Computed values

* orthorhombic Cu$_3$AsS$_4$, +1.5% biaxial strain in the (001) plane, other dimensions held: HSE06 theoretical E$_g$ (direct) 0.574 eV [measured: unstrained Cu3AsS4 (Pmn21): smallest direct gap = 1.44 eV (optical and photocurrent spectra)]
* CuAu-ordered InGaSb2 (P-4m2): PBE average volume per atom 33.7 Å³ per atom
* monoclinic ordered Sn$_{0.25}$Ge$_{0.25}$Si$_{0.5}$O$_2$ (P2/m), +0.75% biaxial strain in the (001) plane: SevenNet-l3i5 (machine-learned potential) average volume per atom 9.5 Å³ per atom
* tetragonal CoNi$_3$CuAl$_5$ (P4mm): SevenNet-0 (machine-learned potential) ΔH$_f$ -0.58 eV per atom
* rhombohedral ordered In$_{0.5}$Al$_{0.5}$P$_{0.5}$Sb$_{0.5}$ (R3m), +2% biaxial strain in the (0001) plane: CHGNet 0.3.0 (machine-learned potential) (remark: doubtful: it relaxed to a cell whose proportions differ from the given one's by over 8%) average volume per atom 26.9 Å³ per atom
* chalcopyrite ZnGeAs$_2$: r²SCAN theoretical E$_g$ 0.62 eV [measured: band gap = 1.15 eV]
* tetragonal Pb$_2$SnTiO$_6$ (P4mm): LDA average volume per atom 12.7 Å³ per atom
* half-Heusler ErNiSb (F-43m): MACE-MPA-0 (machine-learned potential) average volume per atom 21.1 Å³ per atom [measured: volume = 20.55 Å³/atom (diffraction)]
* pre-perovskite PbTiO3 (I4/m): PBEsol theoretical E$_g$ (direct) 2.175 eV
* trigonal CdAl$_2$SiO$_6$ (P$\bar{3}$m1): MACE-MPA-0+D3(BJ) (machine-learned potential) (remark: without LO-TO splitting) highest-frequency Γ mode without LO–TO splitting 879 cm-1
* LiCrRu2 (Fm-3m), +1% biaxial strain in the (001) plane: PBEsol theoretical E$_g$ 0.00 eV
* Mn3Au3O8 (R32): PBE crystallographic density D$_x$ 8.046 g/cm³, mean NN distance 1.961 Å, length of lattice vector a 7.996 Å, average distance from the Mn site to its 4 nearest neighbors 1.934 Å
* tetragonal TiSiO$_4$ (I4$_1$md): PBEsol electron effective mass m* 1.87 m0
* In4GaAlAs6 (P3m1): PBE (remark: doubtful: it includes the strain energy of another functional's geometry) ΔH$_f$ -0.26 eV per atom
* Al4SbN3 (Cm): optB88-vdW D(E) averaged from about 0.2 eV below to about 0.2 eV above E$_F$ 0.255 states/eV per atom
* hexagonal ordered CoNiSi$_{0.5}$Ge$_{0.5}$ (P$\bar{6}$m2): PET-OMat-S (machine-learned potential) min. optical phonon freq. at Γ (imag. as negative) 77.37 cm-1
* tetragonal RuCoSnAl (P4mm), -1% biaxial strain in the (001) plane: r²SCAN magnetic moment per atom 0.15 Bohr magnetons per atom
* rhombohedral TiNbCGe (R3m): PBEsol D(E) averaged from about 0.2 eV below to about 0.2 eV above E$_F$ 0.567 states/eV per atom, Fermi-surface average of v$_F$ 4.325 10⁵ m/s
* HfTiN2 (P-6m2), +0.75% shear strain between [11-20] and [1-100]: r²SCAN (remark: doubtful) Fermi-surface average of v$_F$ 4.203 10⁵ m/s
* wüstite (FeO), +3% uniaxial strain along [111]: PBEsol D(E) averaged from about 0.2 eV below to about 0.2 eV above E$_F$ 0.661 states/eV per atom, Fermi-surface average of v$_F$ 2.922 10⁵ m/s, spin polarization near the Fermi level -92.68 %, highest spin magnetic moment among all atomic sites 3.604 Bohr magnetons, elastic strain energy 2.713 meV atom⁻¹, σ (uniaxial, tension positive) 2.935 GPa [measured: FeO (Fm-3m): ordered moment = 4.03 μB (for Fe, for the composition Fe₀.₉₉O, at 8 K, by neutron diffraction, on a powder)]
* cubic RuSi$_2$ (Fm$\bar{3}$m): PBEsol crystallographic density D$_x$ 5.858 g/cm³, mean NN distance 2.437 Å, length of lattice vector a 5.628 Å, average distance from the Ru site to its 8 nearest neighbors 2.437 Å
* Hf$_2$TiS$_3$Se$_3$, ultrathin sheet, +2% biaxial strain in its plane: PBE elastic strain energy 7.762 meV atom⁻¹, mean normal membrane stress (tension positive) 1.638 N/m
* hexagonal ordered Si$_{0.5}$Sn$_{0.5}$ (P6$_3$/mmc): PBEsol crystallographic density D$_x$ 5.575 g/cm³, mean NN distance 2.809 Å, length of lattice vector a 3.770 Å, lattice parameter c 7.105 Å, minimum Sn–neighbor distance d$_{min}$ 2.809 Å
* Sc2GaAlO6 (Cm): SevenNet-l3i5 (machine-learned potential) (remark: without LO-TO splitting) highest-frequency Γ mode without LO–TO splitting 762 cm-1